Calculated properties

PBEsol gives Pt₂Co₄MoTa (#38) a cell parameter a of 4.197 Å, a lattice parameter b of 5.374 Å and a lattice parameter c of 8.965 Å.

r²SCAN predicts that Mg-site vanadium in wurtzite MgTe (1 out of 18) has a cell parameter a of 4.579 Å, a lattice parameter c of 7.427 Å, a doped-site bond distance d_avg, averaged over the 4 nearest neighbours of 2.761 Å and a lattice volume change on a per-atom basis of -0.280 %.

r²SCAN predicts that MgAgSe2O6 (C2/m) has a cell parameter a of 8.337 Å, a lattice parameter b of 5.443 Å and a lattice parameter c of 6.480 Å.

r²SCAN gives WCa₂O₅ (#5) a cell parameter a of 10.57 Å, a lattice parameter b of 4.233 Å and a lattice parameter c of 6.500 Å.

r²SCAN gives AlCuSeTe (#9) a cell parameter a of 8.225 Å, a lattice parameter b of 8.225 Å, a lattice parameter c of 7.033 Å, a mass per unit volume of 5.062 g cm⁻³, an average nearest-neighbour interatomic distance of 2.462 Å and a lattice parameter β (conventional cell) of 125.0 °.

r²SCAN gives P-site Te (4-fold site) in LiP (#14) (1 out of 32) a cell parameter a of 5.626 Å, a lattice parameter b of 4.982 Å, a lattice parameter c of 10.35 Å and a lattice volume change on a per-atom basis of 2.217 %.

r²SCAN gives Co substituting for Si in BaZnAlSi2 (I-4m2) (25% Co) a cell parameter a of 4.392 Å, a doped-site bond distance d_avg, averaged over the 5 nearest neighbours of 2.419 Å and a lattice volume change on a per-atom basis of -2.731 %.

r²SCAN gives O-site Cl (site 3 of 3) in InCuO₃ (#160) (1 out of 21) a cell parameter a of 3.420 Å, a lattice parameter c of 17.24 Å, a d_avg (doped site to nearest atom) of 2.106 Å and a lattice volume change on a per-atom basis of 3.403 %.

r²SCAN predicts that Fr-site Ba in AgFr₂AsBr₆ (#225) (1 out of 8) has a cell parameter a of 11.00 Å, a doped-site bond distance d_avg, averaged over the 12 nearest neighbours of 3.719 Å and a lattice volume change on a per-atom basis of -0.611 %.

r²SCAN predicts that N-site S in PdCaBN (#129) (1 out of 8) has a cell parameter a of 3.778 Å, a lattice parameter c of 7.741 Å, a d_avg (doped site to nearest atom) of 1.887 Å and a lattice volume change on a per-atom basis of 2.677 %.

r2SCAN+D3(BJ) predicts that Cu-site B in CuSiO₃ (#51) (1 out of 8) (remark: not the ground state) has a cell parameter a of 8.415 Å, a lattice parameter b of 2.802 Å, a lattice parameter c of 4.658 Å, a doped-site bond distance d_avg, averaged over the 4 nearest neighbours of 1.557 Å and a lattice volume change on a per-atom basis of -2.431 %.

r²SCAN predicts that SrMgAuAg (R3m) has a cell parameter a of 4.708 Å, a lattice parameter c of 15.88 Å, a mass per unit volume of 6.811 g cm⁻³, an average nearest-neighbour interatomic distance of 2.883 Å and a minimum atomic pair distance r_min of 2.759 Å.

r²SCAN predicts that S-site Cl in Pt₃Cs₂S₄ (#69) (1 out of 16) has a cell parameter a of 6.436 Å, a lattice parameter b of 10.98 Å, a lattice parameter c of 14.16 Å, a doped-site bond distance d_avg, averaged over the 3 nearest neighbours of 2.888 Å and a lattice volume change on a per-atom basis of 1.256 %.

PBEsol gives Cu₃Co₃S₈ (#166) a cell parameter a of 6.598 Å and a lattice parameter c of 16.57 Å.

r²SCAN predicts that Se-site Sb (site 1 of 2) in Ag₂B₂SSe₃ (#5) (1 out of 12) has a cell parameter a of 10.28 Å, a lattice parameter b of 5.820 Å, a lattice parameter c of 5.666 Å, a doped-site bond distance d_avg, averaged over the 2 nearest neighbours of 2.287 Å and a lattice volume change on a per-atom basis of 1.390 %.

Measurements on NiDy2BaO5 (Immm) find a = 3.773, b = 5.777, c = 11.352 Å (diffraction, on the paper's own axes). PBEsol gives NiDy₂BaO₅ (#71) a cell parameter a of 3.710 Å, a lattice parameter b of 5.702 Å, a lattice parameter c of 11.24 Å, a mass per unit volume of 8.397 g cm⁻³, an average nearest-neighbour interatomic distance of 2.181 Å and a minimum atomic pair distance r_min of 1.855 Å.